Computed values

formula & space group & case & functional & result & experimental value \\
\hline
LaTaNbIr2 & I-4m2 & - & GGA-PBEsol & incompressibility 165 GPa & - \\
NaCa$_{2}$InBr$_{6}$ (sodium calcium indium bromide) & R3 & - & r²SCAN+rVV10 & electron band mass 0.81 m_e & - \\
NaBaBO$_{3}$ & C2/m & - & r²SCAN+D3(BJ) & low-frequency dielectric constant 9.5 & - \\
wurtzite ZnO & P6$_{3}$mc & [1$\bar{1}$00] axis strained uniaxially by -1% & PET-OMAD-S+D3(BJ) (machine-learned potential) & lowest Γ-point phonon frequency excluding acoustic modes (imaginary reported as negative) 81.45 cm⁻¹; orientation-averaged phonon thermal conductivity at 300 K 33.40 W m-1 K-1; basal-plane (⊥ c) lattice thermal conductivity at T = 300 K 31.33 W m-1 K-1; phonon thermal conductivity along the c-axis at 300 K 37.55 W m-1 K-1; direction-averaged lattice contribution to the thermal conductivity at 300 K with every element isotopically pure 36.65 W m-1 K-1 & unstrained ZnO (P63mc): thermal conductivity 55 W/(m K) (along c, 295 K, time-domain thermoreflectance); unstrained ZnO (hexagonal, P63mc): thermal conductivity 54 W/(m K) (300 K, mean over crystal axes); unstrained ZnO (wurtzite, P63mc): thermal conductivity 60 W/(m K) (in the basal plane) \\
Cd2Pb2ZnSe5 & R3m & - & r²SCAN & mean atomic volume 30.9 Å³/atom & - \\
GaPO$_{4}$ & I$\bar{4}$ & [110] axis strained uniaxially by +1.5% & DSH & computed smallest direct gap 10.02 eV & unstrained GaPO4 (P3121): band gap 7.1 eV \\
YCu$_{2}$P$_{2}$ (yttrium copper phosphide) & P$\bar{3}$m1 & - & SCAN+rVV10 & formation energy per atom -0.83 eV/atom & - \\
hexagonal La$_{2}$O$_{3}$ & P$\bar{3}$m1 & - & r²SCAN+D3(BJ)-ATM & orientationally averaged electronic relative permittivity ε$_{r}$,∞ 4.448; long-wavelength refractive index n$_{∞}$ averaged over polarisation directions 2.109; double refraction (n$_{e}$ − n$_{o}$) -0.028 & electronic permittivity 4 (refractive index squared), refractive index 2.03 (at 589 nm) \\